First-principles data

crystal; space group; system; method; volume [Å³/atom]; measured
NaKRbF₃; #44; -; PET-MAD-S 1.6 (machine-learned potential); 18.9; -
ZrS; P-62m; -; BLYP; 21.1; ZrS (P4/nmm): volume = 19.88 Å³/atom (diffraction)
Zn₃MgF₈; #71; -; PBEsol; 11.5; -
Ga₂In₂Sb₃As; #156; +1.5% biaxial strain in the (0001) plane; PET-MAD-S 1.6 (machine-learned potential); 31.1; -